1. fluorite cerium dioxide(111) slab, slab thickness = 12.5 Å: PBEsol VBM depth below vacuum 6.33 eV; vs experiment: CeO2 (Fm-3m): ionisation energy = 7.55 eV (film, (111) face, photoelectron spectroscopy)
2. triclinic Ga6As3PN2 (P1): r2SCAN+rVV10 (remark: doubtful: it includes the strain energy of another functional's geometry) mixing energy relative to Ga3P2N and Ga3As2N in the Cmc21 structure 2.611 meV atom⁻¹
3. tetragonal ordered Rb2Se0.5S0.5 (P4/mmm): HSE06@PBE computed energy gap 2.71 eV
4. monoclinic Ga2Al2Sb3As (Cm): LDA (remark: doubtful: it includes the strain energy of another functional's geometry) mixing energy relative to GaAlSb2 and GaAlAs2 in the Cm structure 18.34 meV atom⁻¹
5. Hf2CN (P4/mmm): PBE lattice parameter a 3.247 angstrom, c 4.589 angstrom
6. Si7Ge (P-43m), neutral Ge vacancy, 32-atom cell, Ge-rich: PET-OMat-S (machine-learned potential) E_f 3.66 eV
7. cubic carbon (C) (Fd-3m), (110) face, d_slab = 8.8 Å, hydrogen termination: r2SCAN VBM depth below vacuum 3.13 eV
8. cubic CoMgCr4O8 (F-43m): HSE06 (remark: not the ground state) computed largest Eg near the Fermi energy 4.163 eV, computed energy separation between the highest filled and lowest empty states 4.163 eV, maximum local spin moment 2.910 μ_B
9. aluminum arsenide (AlAs): r2SCAN V/N 22.9 Å³/atom; vs experiment: volume = 22.67 Å³/atom (diffraction)
10. B4PN3, sheet: GFN1-xTB (tight binding) (remark: doubtful: the cell and its end members may not have kept one structure) ΔE_mix vs. isostructural 2D BN and 2D BP 342.1 meV atom⁻¹
11. Bi2ScSbSe2Te4, neutral V_Te (next to 1 Sb and 2 Sc) in a sheet, 20-site supercell: r2SCAN EA 4.53 eV
12. rhombohedral K3Au3Sb2 (R-3m), neutral V_Sb, 32-atom supercell, elemental reference states: MACE-MPA-0 (machine-learned potential) E_f 1.62 eV
13. Ta2Si (I4/mcm), (101) surface, 3.9 Å film: PBEsol DOS within ~0.2 eV of EF 0.862 states/eV per atom
14. β-silicon nitride, neutral V_N (site 2 of 2), 28-site supercell: r2SCAN net spin magnetisation per cell 0.999 μ_B, maximum local spin moment 0.111 μ_B
15. orthorhombic Mg3Se2S (Cmc21): r2SCAN computed energy gap 3.57 eV
16. orthorhombic molybdenum diphosphide (MoP2) (Cmc21), Sn_P (4-fold site), 1 out of 24: LDA DOS within ~0.4 eV of EF 0.224 states/eV per atom